Simulation summary

Compound  Symmetry  Functional  Volume [A^3/atom]  measured
Na2LiNi3O6  P-1  r2SCAN+U+rVV10  9.3  -
Mn$_4$Ta$_2$O$_9$  P$\bar{3}$c1  r2SCAN  11.6  -
Sr$_3$AlHO$_4$  I4/mcm  r2SCAN  14.1  -
Cs$_2$Te$_4$O$_9$  I$\bar{4}$2d  r2SCAN  20.0  -
Ti$_3$Mo$_2$Tc$_3$  Immm  r2SCAN  15.0  -
Sr2GaO4  I4/mmm  r2SCAN  13.6  -
La$_{16}$Cu$_{15}$ZnSb$_{32}$  I$\bar{4}$2m  r2SCAN  25.2  -
LuBiS3  R3c  r2SCAN  25.6  -
CdAsS$_3$  C2/m  r2SCAN+rVV10  23.0  -
Ba2ThS4  Pbam  r2SCAN  30.9  -
tetragonal CaTiO3  I4/mcm  r2SCAN  11.2  volume 11.76 Å³/atom (298 K, diffraction)
Ba$_2$Ta$_2$O$_7$  Imma  r2SCAN  14.8  -
Y$_2$C$_2$S  C2/c  r2SCAN  17.2  -
Pd₈TcSe₁₅  No. 1  r2SCAN+rVV10  20.9  -
Ca$_2$Ga$_3$Ge  P3m1  r2SCAN+rVV10  22.4  -
RuIn$_{15}$Ga$_{16}$Sb$_{32}$  C2  r2SCAN+rVV10  31.2  -